First-principles data

When gallium(II) sulfide (GaS) [P6₃mc, No. 186] is calculated with PET-MAD-S 1.6+D3(BJ) (machine-learned potential), the formation energy from the elements is -0.85 eV atom⁻¹. When GaS (P63/mmc) is measured, the formation enthalpy is -209.2 kJ/mol (298 K).

When Cr₃HfSr₄O₁₂ [Cmmm, No. 65] is calculated with PBE+U, the formation energy from the elements is -2.87 eV atom⁻¹.

We ran PBE0 on ordered AlP₀.₅As₀.₅ [R3m, No. 160] (+3.6% biaxial strain in the (0001) plane) and found that its theoretical minimum direct band gap is 2.916 eV.

We ran DFT-LDA on half-Heusler InLiGe [F4̄3m, No. 216] and found that its formation energy from the elements is -0.29 eV atom⁻¹.

When a nanosheet of BiPN₂F₂ is calculated with GGA-PBEsol, the VBM depth below vacuum is 5.35 eV.

When AlGa₂N₃ [P3̄m1, No. 164] is calculated with GGA-PBE, the VRH shear modulus G is 154.7 GPa, the Hill Young's modulus EH is 377.2 GPa, the elastic stiffness c11 is 487.1 GPa, the elastic stiffness c12 is 116.1 GPa and the elastic stiffness c13 is 68.71 GPa.

When cupric oxide (CuO) [P6₃mc, No. 186] is calculated with HSE (remark: doubtful), the maximum site-projected spin moment is 0.775 Bohr magnetons. As measured, CuO (monoclinic tenorite, AF1 collinear AFM phase, C2/c) has an ordered moment of 0.68 μB (for Cu, neutron diffraction).

We ran GGA-PBE on ordered Mg₀.₅Cd₀.₅Te [R3m, No. 160] (-3% biaxial strain in the (0001) plane, other dimensions held) and found that its hole conductivity effective mass (directional harmonic mean) is 0.272 m0.

We ran PBE+D3(BJ) on ordered W₀.₅Mo₀.₅Te₂ [P2₁/m, No. 11] and found that its volume is 24.4 Å3/atom.

We ran PET-OMat-S (machine-learned potential) on Lu₂SbBi [R3̄m, No. 166] and found that its formation energy from the elements is -0.85 eV atom⁻¹.

When NbTiHf₂O₈ [P2, No. 3] is calculated with GGA-PBEsol, the average Nb-site bond length (6 nearest neighbors) is 2.003 Å.

We ran GGA-PBE on ceria (CeO2) [Fm-3m] (+4.5% uniaxial strain along [111], other dimensions held) and found that its energy relative to the unstrained structure is 16.65 meV per atom and its σ_uniaxial (tensile > 0) is 8.563 GPa.

We ran PET-OMat-S (machine-learned potential) on WTiN₂ [P3m1, No. 156] and found that its volume is 12.1 Å3/atom.

When costibite cobalt antimony sulfide [Pmn2₁, No. 31] (at 7.5 GPa) is calculated with PET-OMat-S (machine-learned potential), the volume is 16.3 Å3/atom. Experiment gives CoSbS (Pmn21) at ambient pressure a volume of 17.15 Å³/atom (diffraction).

We ran MACE-MPA-0 (machine-learned potential) on VHfC [Pnma, No. 62] and found that its volume is 13.8 Å3/atom.

When rosiaite-type lead metaantimonate is calculated with GGA-PBE, the a is 5.382 Å, the cell length c is 5.471 Å, the ρ_calc is 6.614 g cm⁻³ and the nearest-neighbor distance averaged over all atoms is 2.089 Å. Measurements on it find a = 5.301, c = 5.379 Å (diffraction).

When a nanosheet of GeSc₂Te₄ is calculated with HSE, the VBM depth below vacuum is 5.69 eV.

When MnCrSi₂ [P2₁, No. 4] (+2% uniaxial strain along [010]) is calculated with GGA-PBE, the density of states N(E) averaged over approximately EF ± 0.2 eV is 0.802 states/eV per atom, the spin polarization around the Fermi energy is 3.60 %, the maximum site-projected spin moment is 1.253 Bohr magnetons, the energy relative to the unstrained structure is 4.369 meV per atom and the σ_uniaxial (tensile > 0) is 5.666 GPa.

We ran GGA-PBEsol on Ga2Al2Sb3P [P3m1] (+1.5% biaxial strain in the (0001) plane) and found that its theoretical VBM–CBM gap is 0.00 eV.

We ran HSE06@PBE on tungsten dinitride (WN₂) [Fd3̄m, No. 227] (+4.5% uniaxial strain along [001], other dimensions held) and found that its theoretical minimum direct band gap is 1.410 eV.

We ran LAK on a nanosheet of molybdenum ditelluride (MoTe₂) (+4% biaxial strain in its plane) and found that its VBM depth below vacuum is 5.13 eV.

When ordered Mg₀.₂₅Zn₀.₇₅S [P3m1, No. 156] (-3.6% uniaxial strain along [0001]) is calculated with GGA-PBEsol, the energy relative to the unstrained structure is 8.863 meV per atom and the σ_uniaxial (tensile > 0) is -3.753 GPa.

We ran GGA-PBE on MgZr2O5 [Cmcm] (+1.5% biaxial strain in the (001) plane) (remark: doubtful) and found that its hole conductivity effective mass (directional harmonic mean) is 1.091 m0.

We ran r2SCAN+rVV10 on CoTiSi [Pnma, No. 62] and found that its density of states N(E) averaged over approximately EF ± 0.4 eV is 0.714 states/eV per atom.

When AgAuCuSn [P3m1] is calculated with GGA-PBEsol, the formation energy from the elements is 0.14 eV atom⁻¹.

We ran r2SCAN+rVV10 on ordered In₁.₅Ga₀.₅O₃ [R3, No. 146] (+2.4% biaxial strain in the (11-20) plane) and found that its effective mass of electrons is 0.19 m0.

We ran HSE on ordered Sn₀.₅Si₀.₅C [P3m1, No. 156] (+2.4% biaxial strain in the (0001) plane) and found that its theoretical VBM–CBM gap is 1.99 eV.

We ran GGA-PBE on In3Al2As3P2 [R3m] and found that its effective mass of electrons is 0.04 m0.

When cubic perovskite SrNbO3 [Pm-3m] is calculated with TPSS, the density of states N(E) averaged over approximately EF ± 0.2 eV is 0.240 states/eV per atom.

We ran DFT-LDA on AgPtMo₂ [Pmm2, No. 25] (-1.2% uniaxial strain along [010]) and found that its density of states N(E) averaged over approximately EF ± 0.2 eV is 0.565 states/eV per atom, its energy relative to the unstrained structure is 2.925 meV per atom and its σ_uniaxial (tensile > 0) is -5.143 GPa.

We ran GGA-PBEsol on Sn₆SSe₂Te₃ [C2/m, No. 12] and found that its a is 7.463 Å, its b-axis lattice constant is 12.93 Å, its cell length c is 7.419 Å, its ρ_calc is 6.329 g cm⁻³, its nearest-neighbor distance averaged over all atoms is 2.974 Å and its β angle of the conventional unit cell is 109.6 deg.

When lutetium monotelluride (LuTe) [Fm3̄m, No. 225] (on the lattice of LuSe) is calculated with PET-OMAD-S (machine-learned potential), the elastic stiffness c11 is 338.6 GPa, the elastic stiffness c12 is 37.95 GPa and the elastic stiffness c44 is -32.12 GPa.